Within PBEsol, rhombohedral BiFeO3 [R3c] (+1.5% biaxial strain in the (0001) plane, other dimensions held) is found to have a max. atomic spin moment ms of 3.647 μ_B and a half-trace of the in-plane stress tensor (compression negative) of 4.981 GPa. In the lab, unstrained BiFeO3 (rhombohedrally distorted perovskite, R3c) shows an ordered moment of 4.11 μB (single crystal, for Fe).
Within PBE, orthorhombic ZrCo6Tl6 [Immm] is found to have a max. atomic spin moment ms of 1.500 μ_B.
Within PBE+U, Li2WFe3O8 [Cc] is found to have a max. atomic spin moment ms of 4.270 μ_B.
NdAlO3 [R-3c] was studied in PBE, where its max. atomic spin moment ms equals 2.830 μ_B.
Within PBE, tetragonal La2FeAlO6 [P4/mmm] (remark: doubtful) is found to have a max. atomic spin moment ms of 2.205 μ_B.
Within PBE, orthorhombic ZrCoSi [Pnma] is found to have a max. atomic spin moment ms of 0.000 μ_B.
Within HSE06, trigonal CrMoCN [P3m1] ((0001) biaxial strain, ε = -2%) is found to have a max. atomic spin moment ms of 1.457 μ_B.
Within HSE06, monoclinic Nb2WMoO8 [C2/m] ((100) biaxial strain, ε = +2.4%) is found to have a max. atomic spin moment ms of 1.343 μ_B.
Within PBEsol, CoCu3 [Cmmm] (+1.5% biaxial strain in the (001) plane) is found to have a max. atomic spin moment ms of 1.351 μ_B, an energy relative to the unstrained structure of 4.916 meV/atom and a half-trace of the in-plane stress tensor (compression negative) of 4.835 GPa.
Within PBE+U, tetragonal Rb4K2Mn2O5 [P42/mnm] is found to have a max. atomic spin moment ms of 4.400 μ_B.
monoclinic CaAgMnF6 [C2/c] was studied in PBE+U, where its max. atomic spin moment ms equals 3.850 μ_B.
tetragonal Rb2MnHgF6 [I4/mmm] was studied in r2SCAN, where its max. atomic spin moment ms equals 4.530 μ_B.
tau-Zr2Ni21B6 was studied in PBE, where its max. atomic spin moment ms equals 0.000 μ_B.
Within HSE06, orthorhombic Ba2FeVO6 [Pmm2] ((100) biaxial strain, ε = -4.5%) is found to have a max. atomic spin moment ms of 3.766 μ_B.
Within PBE+U, monoclinic MnFeOS [Pm] is found to have a max. atomic spin moment ms of 4.428 μ_B.
Within PBE+U, hexagonal EuYSi4N7 [P63mc] is found to have a max. atomic spin moment ms of 6.740 μ_B.
Within r²SCAN+rVV10, Zn3Cu5O8 [P4mm] is found to have a max. atomic spin moment ms of 0.211 μ_B.
spinel ZnCr2S4 [Fd-3m] (uniaxial strain ε = -1.5% along [001]) was studied in r2SCAN, where its max. atomic spin moment ms equals 2.759 μ_B.
orthorhombic Ca2TiRuO6 [Pmm2] was studied in HSE06 (remark: doubtful), where its max. atomic spin moment ms equals 1.426 μ_B.
monoclinic Sr3BiNiO6 [C2/c] was studied in PBE+U, where its max. atomic spin moment ms equals 1.030 μ_B.
orthorhombic Mn2Cu3In [Cmc21] was studied in PBE, where its max. atomic spin moment ms equals 3.790 μ_B.
Within PBE, orthorhombic HfTiFe2H2 [Amm2] ((001) biaxial strain, ε = -0.8%) (remark: doubtful) is found to have a max. atomic spin moment ms of 0.266 μ_B.
orthorhombic Co3Al2GeO8 [Imm2] (uniaxial strain ε = -1.5% along [100]) was studied in HSE06, where its max. atomic spin moment ms equals 2.502 μ_B.
rhombohedral Li8VO6 [R-3] ((0001) biaxial strain, ε = +2.25%) was studied in PBE, where its max. atomic spin moment ms equals 1.072 μ_B.